Computed values

With DFT (PBE), we obtain for Sc on the Ti site in FeB-type TiSi (25% Sc-doped) a density of states within about 0.4 eV of the Fermi level of 0.506 states/eV per atom. With DFT (PBEsol), we obtain for CsRbPt3S4 (space group Fmm2) a bulk modulus of 24 GPa. With DFT (PBEsol), we obtain for monoclinic Th<sub>3</sub>B<sub>2</sub>C<sub>3</sub> (space group P2/m, no. 10) a density of states within about 0.4 eV of the Fermi level of 0.411 states/eV per atom. Calculations on rhombohedral ordered Si<sub>0.5</sub>Ge<sub>0.125</sub>Sn<sub>0.375</sub> (space group R3m, no. 160) with DFT (LDA) yield a density of states within about 0.4 eV of the Fermi level of 0.042 states/eV per atom, a shear modulus (Hill average) of 45.83 GPa, a Young's modulus (Hill average) of 112.7 GPa, an elastic constant C11 of 134.9 GPa, an elastic constant C12 of 38.76 GPa and an elastic constant C13 of 32.19 GPa. Calculations on cubic Ca<sub>6</sub>Ge<sub>2</sub>SO (space group Fm-3m, no. 225) with DFT (PBE) yield an elastic Debye temperature of 383.0 K. With DFT (PBE), we obtain for cubic MnCo<sub>3</sub> (space group Pm-3m, no. 221) (remark: doubtful: the run may have ended in a false, metastable or unconverged electronic or spin state) a formation energy of 0.2 eV/atom. Calculations on N on the O site in tetragonal Ag<sub>2</sub>O (space group P4<sub>2</sub>/nnm, no. 134) ((001)-oriented, in-plane biaxial strain of -1.6%, 1 of 8 sites doped) with MACE-MPA-0 (machine-learned potential) yield a substitution energy of 2.8 eV. Calculations on a neutral native Y interstitial in orthorhombic YScInN<sub>3</sub> (space group Pmmm, no. 47) (24-atom supercell, elemental reference states) with SevenNet-l3i5+D3(BJ) (machine-learned potential) yield a formation energy of 5.4 eV. Calculations on the (11-20) rhombohedral InGaAsSb surface (space group R3m, no. 160) (thickness t = 6.5 Å) with DFT (PBEsol) yield a mean distance to the nearest neighbour of 2.570 Å, a distance between the film's outermost nuclei of 5.166 Å and a shortest distance between two atoms of 2.469 Å. Measurements on In0.5Ga0.5N (alloy, wurtzite, P63mc) find a band gap of 1.75 eV (film, 295 K, optical absorption). With hybrid DFT (HSE06), we obtain for Cd on the Ga site in tetragonal ordered In<sub>0.5</sub>Ga<sub>0.5</sub>N (space group I-42d, no. 122) (site fraction 1/8) (remark: doubtful) a calculated widest gap near the Fermi level of 0.587 eV and a net spin moment of the cell of 1 μB. With DFT (PBE), we obtain for the (110) tetragonal ScVMnCo surface (space group P4mm, no. 99) (thickness t = 4.1 Å) (remark: doubtful) a calculated band gap of 0.0 eV. Calculations on C substituting for N (next to 4 Ge) in Ge5SiN8 (space group R-3m) (1 in 16) with DFT (PBE) yield a substitution energy of 2.9 eV. Calculations on a neutral vacancy on the Ga sublattice in monoclinic Ga<sub>2</sub>Al<sub>2</sub>SnO<sub>8</sub> (space group C2/m, no. 12) (39-atom supercell, elemental reference states) with BLYP+D3(BJ) (remark: doubtful: it includes the strain energy of another functional's geometry) yield a formation energy of 10.0 eV. With DFT (PBEsol), we obtain for a neutral Au vacancy in K3AuGe4 (space group Pmmn) (32-atom cell, from the pure elements) (remark: doubtful) a formation energy of 1.3 eV. Calculations on MgCdZn2Si2O8 (space group C2/m) with PBE+D3 yield a hole mass (harmonic mean over directions) of 1.127 m_e and an energy of mixing from MgZnSiO4 and CdZnSiO4 in the Imma structure of 15.65 meV/atom. Calculations on the (010) monoclinic KYC<sub>4</sub> surface (space group C2/m, no. 12) (thickness t = 3.9 Å) with DFT (LDA) (remark: doubtful: it includes the strain energy of another functional's geometry) yield a surface energy of 0.6 J/m2.